DFT results

| Compound | Symmetry | System | Theory | Remark | Result | measured |
|---|---|---|---|---|---|---|
| tetragonal digallium trisulfide | I4<sub>1</sub>md | +2% [001] uniaxial strain | HSE06 | - | calculated VBM–CBM gap 3.62 eV | unstrained Ga2S3 (α): optical gap = 3.42 eV (77 K) |
| orthorhombic C<sub>7</sub>H<sub>13</sub>Cl<sub>2</sub>N | P2<sub>1</sub>2<sub>1</sub>2<sub>1</sub> | pressurized to 0.5 GPa | PET-OMAD-S+D3(BJ) (machine-learned potential) | without LO-TO splitting | top zone-centre optical mode 3046 cm-1 | - |
| tetragonal CaLaIr<sub>4</sub>As<sub>4</sub> | P4/mmm | ε<sub>biax</sub> = +1.5% in the (001) plane | PBEsol | - | average volume per atom 19.0 Å3/atom | - |
| monoclinic Fe<sub>5</sub>Al | C2/m | FM state | PBEsol | - | calculated VBM–CBM gap 0.00 eV | - |
| orthorhombic Li<sub>2</sub>HgGeS<sub>2</sub>Se<sub>2</sub> | Fmm2 | - | PET-MAD-S 1.6 (machine-learned potential) | - | heat of formation -0.82 eV/atom | - |
| tetragonal Y<sub>2</sub>P | P4/nmm | - | HSE06 | - | heat of formation -1.06 eV/atom | - |
| cubic silicon(IV) chloride | I-43m | - | r2SCAN+D3(BJ) | - | m<sub>h</sub>* (harmonic average over directions) 2.210 m0 | - |
| orthorhombic Ag<sub>2</sub>CdGeS<sub>2</sub>Se<sub>2</sub> | Fmm2 | - | HSEsol | - | calculated minimum direct band gap 1.052 eV | - |
| MoNi9As2 | P4/mmm | on the lattice of MoNi9Sb2 | v2-sregTM | - | magnetic moment 0.22 μ_B/atom | - |
| orthorhombic In<sub>2</sub>AgSb | Amm2 | - | HSE06 | - | density of electronic states g(E) within roughly 0.2 eV on either side of the Fermi level 0.298 states/eV per atom; average band velocity magnitude at E<sub>F</sub> 8.198 10⁵ m/s | - |
| orthorhombic TiZnCu₂Te₄ | No. 39 | - | PBEsol | - | magnetic moment 0.02 μ_B/atom | - |
| tetragonal BaTiO3 | P4mm | - | PBEsol | - | calculated minimum direct band gap 2.222 eV | smallest direct gap = 3.13 eV (tetragonal, single crystal, 298 K, from k^2 extrapolation, optical absorption edge) |
| La2YScO6 | P-6m2 | -3% uniaxial strain along [0001] | PET-OMat-S (machine-learned potential) | - | average volume per atom 19.5 Å3/atom | - |
| Cd4SnSe5 | I-4 | - | mBJ | doubtful | m<sub>h</sub>* (harmonic average over directions) 6.258 m0 | - |
| Mg3Al2P4 | C2/c | - | rMS-RPBEl | - | heat of formation -0.62 eV/atom | - |
| trigonal In<sub>6</sub>NP<sub>4</sub>As | P3m1 | - | GFN1-xTB (tight binding) | without LO-TO splitting | top zone-centre optical mode 429 cm-1 | - |
| Ta2AuAl | I4/mmm | - | vdW-DF3-opt1 | - | heat of formation -0.24 eV/atom | - |
| orthorhombic TaNbMn<sub>2</sub>Cr<sub>2</sub> | Imm2 | - | PET-OMat-S (machine-learned potential) | without LO-TO splitting | top zone-centre optical mode 354 cm-1 | - |
| MoWSi4 | P4/nmm | +1% biaxial strain in the (001) plane | r2SCAN+rVV10 | - | density of electronic states g(E) within roughly 0.4 eV on either side of the Fermi level 0.090 states/eV per atom | - |
| tetragonal La<sub>5</sub>Cd<sub>2</sub>Sn | I4/mcm | ε<sub>biax</sub> = -1.2% in the (001) plane | PET-OMat-S (machine-learned potential) | - | ΔE vs. the undeformed cell 1.127 meV per atom; mean in-plane stress σ<sub>∥</sub> (positive = tensile) -0.440 GPa | - |
| monoclinic C<sub>2</sub>H<sub>12</sub>Ga<sub>2</sub>N<sub>2</sub> | P2<sub>1</sub>/c | pressurized to 4 GPa | TM | - | m<sub>e</sub>* 1.33 m0 | - |
| rhombohedral Mg<sub>4</sub>Pt<sub>2</sub>Ag | R-3m | - | HSE06 | - | density of electronic states g(E) within roughly 0.2 eV on either side of the Fermi level 0.279 states/eV per atom | - |
| tetragonal Ni<sub>3</sub>Pt<sub>4</sub>Cu | P4/mmm | - | HSE06 | doubtful | heat of formation -0.32 eV/atom | - |
| orthorhombic carbon dioxide | Pbcn | pressurized to 1.5 GPa | LDA | - | average volume per atom 11.6 Å3/atom | CO2 (Pa-3) at ambient pressure: volume = 14.82 Å³/atom (150 K, diffraction) |